First-principles data

Formula & Symmetry & System & Method & Remark & Computed VBM–CBM gap [eV] & experiment \\
\hline
γ-Si$_3$N$_4$ & - & using the r²SCAN-relaxed structure & r²SCAN0 & - & 5.9 & band gap = 4.85 eV (powder, soft X-ray emission and absorption) \\
Pd(IO$_3$)$_2$ (palladium(II) iodate) & Pbca & - & BLYP & it relaxed far from the starting structure & 1.2 & - \\
Ta$_2$Tl$_4$S$_{11}$ & No. 2 & - & r²SCAN+rVV10 & - & 1.6 & - \\
Nb$_2$K$_3$AsSe$_{11}$ & No. 9 & r2SCAN+rVV10 optimized structure & an optimally tuned hybrid with spin-orbit coupling & - & 2.2 & - \\
NaCl-type CaTe & - & r2SCAN+rVV10 optimized structure & DD-RSH-CAM with spin-orbit coupling & - & 2.4 & optical gap = 4.1 eV \\
Cu2CoSnS4 & I-42m & on the r2SCAN structure & PBE0 & - & 2.2 & - \\
B1 NaF & - & - & PBE0 & - & 9.2 & band gap = 11.5 eV (approximate) \\
rhombohedral Bi$_2$Te$_3$ & - & r2SCAN+rVV10 optimized structure & PBE0 & - & 1.4 & band gap = 0.13 eV (tetradymite-type, 300 K) \\